Ti2V2C3 (space group I4/mmm) was studied in LAK, where its theoretical bandgap energy equals 0.00 eV.
ScGaAlN3 (space group I4mm) (-1.6% uniaxial strain along [001]) was studied in PBE0, where its theoretical bandgap energy equals 2.70 eV.
Within HSE06 hybrid DFT, CaAsN (space group P21/m) is found to have a theoretical bandgap energy of 0.00 eV.
Within HSE06 hybrid DFT, TiNbAu (space group P-3m1) is found to have a theoretical bandgap energy of 0.00 eV.
CsKLi2Te2 (space group P-3m1) was studied in vdW-DF, where its theoretical bandgap energy equals 2.40 eV.
KNaYScTe4 (space group P2/m) was studied in AM05, where its theoretical bandgap energy equals 0.91 eV.
Within r2SCAN meta-GGA, MgSrZnN2 (space group I4mm) is found to have a theoretical bandgap energy of 0.35 eV.
Within GW (G0W0@r2SCAN), Ge3Se4O2 (space group P1) (-1.2% biaxial strain in the (010) plane) is found to have a theoretical bandgap energy of 2.65 eV.
Within DFT (PBEsol), Nb5Mo3 (space group P4/mmm) (at 6 GPa) is found to have a theoretical bandgap energy of 0.00 eV.
Within HSE06 hybrid DFT, AgLi2PS4 (space group I-42m) (+2.25% shear strain between [100] and [001]) is found to have a theoretical bandgap energy of 3.29 eV.
Within HSE06 hybrid DFT, ordered Sc2Te2.5Se0.5 (space group C2) is found to have a theoretical bandgap energy of 1.13 eV.
Within r2SCAN meta-GGA, TiRuAu2 (space group P4/mmm) is found to have a theoretical bandgap energy of 0.00 eV.
Within r2SCAN+D3(BJ), Sb3GaSe2S2Te2 (space group Cm) is found to have a theoretical bandgap energy of 0.73 eV.
Within mTASK, ordered Ga0.4Al0.6As (space group I-4m2) is found to have a theoretical bandgap energy of 2.35 eV.
Within LAK, Sc2ZnIn (space group Fm-3m) (on the lattice of Sc2ZnAl) is found to have a theoretical bandgap energy of 0.00 eV.
cubic perovskite SrFeO3 (space group Pm-3m) was studied in optB88-vdW, where its theoretical bandgap energy equals 0.00 eV. Experimentally, SrFeO3 (Pm-3m) has a band gap of 0.0 eV (film, ellipsometry).
Within DD-r2SCANH, Zn4InGaO7 (space group P6_3/mmc) (+2.4% biaxial strain in the (0001) plane) is found to have a theoretical bandgap energy of 3.65 eV. Experimentally, Zn4InGaO7 (amorphous) has an optical gap of 2.85 eV (298 K, nominal target composition, film Zn content differs, Tauc plot).
Na2HOBr (space group P21/m) was studied in HSE06 hybrid DFT, where its theoretical bandgap energy equals 4.90 eV.
Within r2SCAN+D3(BJ), SeO2 (space group C2/c) (remark: doubtful: it relaxed to a cell whose proportions differ from the given one's by over 8%) is found to have a theoretical bandgap energy of 3.08 eV.
Within HSEsol, Al4AsSbBi2 (space group P2/m) (at 2 GPa) is found to have a theoretical bandgap energy of 0.00 eV.
Within optB88-vdW, Ta2Se (space group P4/nmm) (+0.8% uniaxial strain along [100]) is found to have a theoretical bandgap energy of 0.00 eV. In the lab, unstrained Ta2Se (P4/nmm) shows a band gap of 0 eV (a metal, no gap).
Within DFT (PBEsol), Hf4ZnSnC2 (space group P-6m2) is found to have a theoretical bandgap energy of 0.00 eV.
Within PBEsol+DMFT, magnesiocoulsonite (MgV2O4) (+1% biaxial strain in the (001) plane) (remark: not the ground state) is found to have a theoretical bandgap energy of 0.39 eV.
Within HSE06 hybrid DFT, SrHgSi (space group P6_3/mmc) (+0.8% uniaxial strain along [0001]) is found to have a theoretical bandgap energy of 0.00 eV.
Within HSE06 hybrid DFT, TaVCu6Zn4 (space group I4/mmm) (+2.4% shear strain between [110] and [001]) is found to have a theoretical bandgap energy of 0.00 eV.
Within evGW@r2SCAN, PbCd4Te2Se3 (space group Cm) is found to have a theoretical bandgap energy of 2.30 eV.
Within DFT (PBEsol), ScTa3 (space group P6_3/mmc) is found to have a theoretical bandgap energy of 0.00 eV.
Within DFT-LDA, Cs2CaCd2Te4 (space group C2/m) is found to have a theoretical bandgap energy of 1.31 eV.
LaAlTe2 (space group Pm) (-3.6% uniaxial strain along [001], other dimensions held) was studied in GW (G0W0@r2SCAN), where its theoretical bandgap energy equals 0.68 eV.
Within v2-sregTM, AuInTe4 (space group C2/m) (+3% biaxial strain in the (001) plane, other dimensions held) is found to have a theoretical bandgap energy of 0.00 eV.
Within HSEsol, Sc4Pd3AuAg4 (space group Imm2) is found to have a theoretical bandgap energy of 0.00 eV.
Within optPBE-vdW, TaRh2 (space group P6_3/mmc) is found to have a theoretical bandgap energy of 0.00 eV.